## Ti4GaSi [I422]
HISS results
calculated VBM–CBM gap: 0.00 eV

## InAl4P5 [#8]
PBEsol results
calculated VBM–CBM gap: 1.41 eV

## CdZrPbO5 [#2]
HSE06 results
calculated VBM–CBM gap: 2.66 eV

## TaMoAs2 [Imm2], -2% biaxial strain in the (100) plane
HSE06 results
calculated VBM–CBM gap: 0.00 eV

## SrMgAg5 [#119], +1.5% uniaxial strain along [001], other dimensions held
mBEEF results
calculated VBM–CBM gap: 0.00 eV

## delafossite ScCuO2 [#166], +1.5% biaxial strain in the (11-20) plane
optB88-vdW results
calculated VBM–CBM gap: 2.31 eV
experiment: unstrained ScCuO2 (3-layer polytype, R-3m): optical gap 3.88 eV (powder, UV-vis absorption spectra)

## LaYSc2Au4Al4 [#12]
HSE06 results
calculated VBM–CBM gap: 0.00 eV

## TiP-type ZrAs, +5.4% shear strain between [11-20] and [0001]
HSE06 results
calculated VBM–CBM gap: 0.00 eV
experiment: unstrained ZrAs (P63/mmc): band gap 0 eV (metallic, no gap)

## W3SnSe4Te4 [#25]
HSEsol results
calculated VBM–CBM gap: 0.00 eV

## CdAs2 [#98]
B1WC results
calculated VBM–CBM gap: 1.00 eV
experiment: band gap 1.0 eV (tetragonal)

## Ba3HfZrTiO9 [#156], +2% biaxial strain in the (0001) plane, other dimensions held
PBEsol results
calculated VBM–CBM gap: 2.44 eV

## Ca3Ta2O8 [#12]
HISS+SOC results
calculated VBM–CBM gap: 6.47 eV

## InGa4As5 [#44]
r2SCAN results
calculated VBM–CBM gap: 0.63 eV
experiment: Ga0.8In0.2As (alloy, F-43m): band gap 1.13 eV (film, 300 K, direct, epitaxial single crystal on (100) GaAs, n = 1e17 to 1e18 cm-3, electroreflectance)

## TiMoPd [#129], on the lattice of VMoPd
LDA results
calculated VBM–CBM gap: 0.00 eV

## LaSc2Al3 [#123]
LDA results
calculated VBM–CBM gap: 0.00 eV

## RbScS2 [P63/mmc]
HSE06 results
calculated VBM–CBM gap: 2.85 eV

## CuCNTe [#186]
RS-DDH results
calculated VBM–CBM gap: 2.66 eV

## Pb4SSe3 [#123]
MGGAC results
calculated VBM–CBM gap: 0.74 eV

## Ge5SSe4 [#12]
PBEsol results
calculated VBM–CBM gap: 0.00 eV

## Mg3Zn3S2Se4 [#8]
DD-RSH-CAM results
calculated VBM–CBM gap: 3.76 eV

## CsClF6 [#166], +2% uniaxial strain along [11-20], other dimensions held
PBEsol results
calculated VBM–CBM gap: 3.35 eV

## BiSbS2O2 [#63]
r²SCANh results
calculated VBM–CBM gap: 0.79 eV

## RhCu2Al4 [I4/mmm]
HSE06 results
calculated VBM–CBM gap: 0.00 eV

## MgTiF6 [C2/m]
AK13 results
calculated VBM–CBM gap: 5.00 eV

## RbGaIn2Cl6 [R3], on the lattice of RbScIn2Cl6
HSE06 results
calculated VBM–CBM gap: 3.96 eV

## skippenite (Bi2Se2Te) [#166], +3.6% shear strain between [1-100] and [11-20]
LDA results
calculated VBM–CBM gap: 0.53 eV
experiment: unstrained Bi2Se2Te (alloy, R-3m): band gap 0.25 eV (ARPES at 10-80 K)

## KMg2Cd2As3 [#166]
HSE06 results
calculated VBM–CBM gap: 0.89 eV

## ZrMoSe3Te [P3m1], +3% shear strain between [1-100] and [0001]
BEEF-vdW results
calculated VBM–CBM gap: 0.00 eV

## GeSi7 [#215], +1.2% uniaxial strain along [111]
LDA results
calculated VBM–CBM gap: 0.25 eV

## CoNi5 [#123], -0.8% uniaxial strain along [110]
PBEsol results
calculated VBM–CBM gap: 0.00 eV

## Mg2BeHgZn2TeS5 [P1]
PBEsol results
calculated VBM–CBM gap: 1.52 eV

## SrCd2Ag3 [#191]
HSE06 results
calculated VBM–CBM gap: 0.00 eV